Computed values

When ScVO4 (space group P2/c, monoclinic) (at 6 GPa) is calculated with r2SCAN+D3(BJ), the calculated lowest direct bandgap is 2.409 eV. In experiments on ScVO4 (I41/amd) at ambient pressure, the optical gap is 3.49 eV (77 K, lowest band of the luminescence excitation spectrum). We ran revPBE0+SOC on CdZn4Te5 (space group R3m, rhombohedral) and found that its calculated electronic band gap is 2.33 eV. We ran mBEEF on TiRuIrIn (space group F-43m, cubic) and found that its volume is 15.2 Å³ per atom. We ran hybrid DFT (HSE06) on LaCoAl5 (space group P4/mmm, tetragonal) (at 1.5 GPa) and found that its density of electronic states g(E) within roughly 0.2 eV on either side of the Fermi level is 0.211 states/eV per atom. When Cs2TiCl6 (space group P-3m1) is calculated with WC (remark: doubtful: it includes the strain energy of another functional's geometry), the E_f is -1.91 eV/atom. When Cs2TiCl6 (Fm-3m) is measured, the formation enthalpy is -1797 kJ/mol. When Au2AgIn2Sn (space group P-4m2, tetragonal) (biaxial ε∥ = -1.5%, (001) plane) is calculated with DFT (r2SCAN), the perpendicular strain ε⊥ along the (001) normal is 2.587 %. We ran hybrid DFT (HSE06) on YInF6 (space group Fm-3m, cubic) (remark: doubtful) and found that its hole conductivity effective mass (directional harmonic mean) is 3.957 m_0. We ran HSE03 on Ca6MgCd3Ga2 (space group I4mm, tetragonal) and found that its calculated electronic band gap is 0.00 eV. When CoAg3C6As6 (space group P-31m) is calculated with MGGAC, the calculated electronic band gap is 1.56 eV. We ran DFT (r2SCAN) on BaMgIn3 (space group I-4m2) (+1% biaxial strain in the (001) plane, other dimensions held) and found that its density of electronic states g(E) within roughly 0.2 eV on either side of the Fermi level is 0.324 states/eV per atom, its E_strained − E_unstrained is 1.679 meV/atom and its mean biaxial stress (tension positive) is 0.872 GPa. When HfRuTe (space group F-43m, cubic) is calculated with DFT (r2SCAN), the conduction-band effective mass is 0.17 m_0. We ran vdW-DF3-opt2 on LaAu2In2 (space group I4/mmm, tetragonal) and found that its E_f is -0.60 eV/atom. We ran DFT (r2SCAN) on BaCaAg2P2 (space group P-3m1) and found that its volume is 23.3 Å³ per atom. When NbTi3N4 (space group Pmmm, orthorhombic) is calculated with DFT (r2SCAN), the volume is 9.8 Å³ per atom. When GaAlAs2 (space group P3m1) (+1% biaxial strain in the (0001) plane) is calculated with PET-MAD-S 1.6 (machine-learned potential), the E_strained − E_unstrained is 2.223 meV/atom and the mean biaxial stress (tension positive) is 1.531 GPa. We ran rigid-ion Morse (force field) on Sr3Sn2O7 (space group Cmmm, orthorhombic) and found that its volume is 14.3 Å³ per atom. In the lab, Sr3Sn2O7 (Cmcm) shows a volume of 14.12 Å³/atom (diffraction). When MnFeNiGa (space group F-43m, cubic) is calculated with MACE-MPA-0 (machine-learned potential), the frequency of the lowest Γ-point optical mode (negative values denote imaginary frequencies) is 206.3 cm-1. When Mg5S4Se (space group R3m) is calculated with DFT-PBEsol, the conduction-band effective mass is 0.24 m_0. When Sr6AsN (space group C2/m, monoclinic) (uniaxially strained by -1% along [100]) is calculated with DFT (r2SCAN), the longest center-to-vertex distance in the N coordination polyhedron is 2.678 Å and the mean lateral strain ε_lat is 0.413 %. We ran DFT (LDA) on FeGa2Se4 (space group I-42m, tetragonal) and found that its density of electronic states g(E) within roughly 0.4 eV on either side of the Fermi level is 0.454 states/eV per atom and its highest spin magnetic moment among all atomic sites is 2.990 μB. When GaAl4As3Sb2 (space group R3m, rhombohedral) is calculated with DFT (r2SCAN), the unit-cell edge length a is 4.150 Å, the c-axis length is 50.93 Å, the mass per unit volume is 4.236 g/cc and the average distance from each atom to its closest neighbor is 2.500 Å. We ran B3LYP on La2Ba2S3OCl2 (space group Pm) and found that its calculated lowest direct bandgap is 3.638 eV. When In3RhGa2 (space group Immm) (on the lattice of Mg3RhGa2) is calculated with hybrid DFT (HSE06) (remark: doubtful: it relaxed to a cell whose proportions differ from the given one's by over 8%), the density of electronic states g(E) within roughly 0.2 eV on either side of the Fermi level is 0.309 states/eV per atom. When Mo2RhIr (space group Pmmm, orthorhombic) is calculated with DFT-PBEsol, the bulk modulus K is 318 GPa. When CrWCl4F2 (space group P-1, triclinic) is calculated with DFT-PBEsol, the mass per unit volume is 4.417 g/cc, the average distance from each atom to its closest neighbor is 2.162 Å, the unit-cell edge length a is 5.772 Å, the lattice parameter b is 5.813 Å, the c-axis length is 6.056 Å and the average distance d_avg from F to the 2 nearest atoms is 1.972 Å. When AcBr2I (space group Cmcm, orthorhombic) is calculated with DFT (r2SCAN), the longest center-to-vertex distance in the Br coordination polyhedron is 3.999 Å. When Lu4SnC2Sb (space group P-6m2, hexagonal) is calculated with BEEF-vdW, the E_f is -0.64 eV/atom. When Ca4As2HI (space group R-3m) is calculated with DFT-PBEsol, the hole conductivity effective mass (directional harmonic mean) is 0.629 m_0, the Voigt–Reuss–Hill shear modulus is 17.08 GPa, the VRH Young's modulus is 43.51 GPa, the c11 is 66.39 GPa and the c12 is 27.30 GPa. When L21 TaFe2Al is calculated with WC, the calculated electronic band gap is 0.27 eV. When TeSe2 (space group C2/m, monoclinic) (uniaxially strained by +1% along [001]) is calculated with r2SCANh, the calculated electronic band gap is 0.77 eV. When MgCrF6 (space group R-3, rhombohedral) is calculated with DFT (r2SCAN), the total magnetic moment per atom is 0.25 μB/atom. We ran DFT-PBEsol on L12 ZrPt3 (space group Pm-3m) and found that its E_f is -1.06 eV/atom. Experiment gives ZrPt3 (P63/mmc) a formation enthalpy of -552 kJ/mol (298 K).